{"compound": "ScCo2In", "space_group": "Cmmm", "method": "r²SCAN+rVV10", "cell volume per atom [Å³ per atom]": 14.4}
{"compound": "KRbMg3GeP4", "space_group": "#3", "system": "+2.4% strain applied along the [001] axis", "method": "PET-MAD-S 1.6+D3(BJ) (machine-learned potential)", "cell volume per atom [Å³ per atom]": 24.8}
{"compound": "Ti2MoS4Se2", "space_group": "#187", "method": "r²SCAN+D3(BJ)", "cell volume per atom [Å³ per atom]": 20.1}
{"compound": "Al5BiAs2Se3", "space_group": "#25", "method": "r²SCAN+D3(BJ)", "cell volume per atom [Å³ per atom]": 25.3}
{"compound": "Nb6BiSb", "space_group": "Pm-3", "method": "MS1", "cell volume per atom [Å³ per atom]": 18.6}
{"compound": "Cu2GaBS4", "space_group": "#82", "system": "+1.5% strain applied along the [100] axis", "method": "DFT-PBEsol", "cell volume per atom [Å³ per atom]": 16.0}
{"compound": "Mg6CuZn", "space_group": "I4/mmm", "method": "DFT-PBEsol", "cell volume per atom [Å³ per atom]": 19.3}
{"compound": "BaScAuTe3", "space_group": "#63", "method": "DFT (r2SCAN)", "cell volume per atom [Å³ per atom]": 30.7}
{"compound": "SnTiMoS5Se", "space_group": "#8", "method": "rVV10", "cell volume per atom [Å³ per atom]": 21.2}
{"compound": "Ga6BAs7", "space_group": "#160", "method": "N12", "cell volume per atom [Å³ per atom]": 21.2}
{"compound": "K2CrH5", "space_group": "#123", "method": "DFT-PBEsol", "remark": "not the ground state", "cell volume per atom [Å³ per atom]": 15.6}
{"compound": "Ga4P2AsSb", "space_group": "#121", "method": "PET-OMAD-S (machine-learned potential)", "cell volume per atom [Å³ per atom]": 22.6}
{"compound": "potassium azide (KN3)", "space_group": "#166", "method": "DFT (r2SCAN)", "cell volume per atom [Å³ per atom]": 20.3, "measured": "KN3 (I4/mcm): volume = 16.62 Å³/atom (diffraction)"}
{"compound": "barium aluminum tantalate (Ba2AlTaO6)", "space_group": "#225", "method": "vdW-DF-cx", "cell volume per atom [Å³ per atom]": 12.7}
{"compound": "ReRh2", "space_group": "#63", "system": "under biaxial strain of -1% in the (010) plane", "method": "BEEF-vdW", "cell volume per atom [Å³ per atom]": 14.1}
{"compound": "VWGe4", "space_group": "#12", "method": "DFT (r2SCAN)", "cell volume per atom [Å³ per atom]": 14.8}
{"compound": "ordered In0.5Al0.5Sb", "space_group": "#160", "system": "under biaxial strain of +0.75% in the (0001) plane", "method": "DFT-PBEsol", "cell volume per atom [Å³ per atom]": 32.0}
{"compound": "CaCdAsCl", "space_group": "#166", "method": "SCAN+rVV10", "cell volume per atom [Å³ per atom]": 24.5}
{"compound": "B4PAsSb2", "space_group": "#160", "method": "PET-OMat-S+D3(BJ) (machine-learned potential)", "cell volume per atom [Å³ per atom]": 15.2}
{"compound": "Ru3IrNi2", "space_group": "#156", "method": "PET-OMat-S (machine-learned potential)", "cell volume per atom [Å³ per atom]": 13.1}
{"compound": "tantalum pentoxide (Ta2O5)", "space_group": "#59", "method": "PET-OMat-S (machine-learned potential)", "cell volume per atom [Å³ per atom]": 14.1, "measured": "Ta2O5 (Pmmm): volume = 12.73 Å³/atom (diffraction)"}
{"compound": "La2Rh3Ge", "space_group": "R-3m", "method": "PET-OMat-S (machine-learned potential)", "cell volume per atom [Å³ per atom]": 19.3}
{"compound": "Y2Rh2In", "space_group": "Immm", "method": "r²SCAN+rVV10", "cell volume per atom [Å³ per atom]": 21.0}
{"compound": "K2NaN9", "space_group": "#12", "method": "DFT-PBEsol", "cell volume per atom [Å³ per atom]": 18.1}
{"compound": "Ba2SiS2Se2", "space_group": "#11", "method": "PET-OMat-S (machine-learned potential)", "cell volume per atom [Å³ per atom]": 29.9}
{"compound": "ordered Sc0.875Al0.125N", "space_group": "#123", "method": "PBE0", "cell volume per atom [Å³ per atom]": 11.0}
{"compound": "Na2MgSnBr6", "space_group": "#146", "method": "r²SCAN+SOC", "cell volume per atom [Å³ per atom]": 29.8}
{"compound": "ordered PtSe0.5S0.5", "space_group": "#69", "system": "-1.5% strain applied along the [100] axis", "method": "DFT (r2SCAN)", "cell volume per atom [Å³ per atom]": 20.0}
{"compound": "ZrVN", "space_group": "#156", "method": "DFT (LDA)", "cell volume per atom [Å³ per atom]": 12.8}
{"compound": "BePbSb2", "space_group": "I-42d", "system": "+1% biaxial strain in the (100) plane", "method": "hybrid DFT (HSE06)", "cell volume per atom [Å³ per atom]": 29.3}
{"compound": "Ba2PdCuP2", "space_group": "Amm2", "method": "hybrid DFT (HSE06)", "cell volume per atom [Å³ per atom]": 23.9}
{"compound": "Zr2CrN", "space_group": "#164", "method": "PET-OMat-S (machine-learned potential)", "cell volume per atom [Å³ per atom]": 16.2}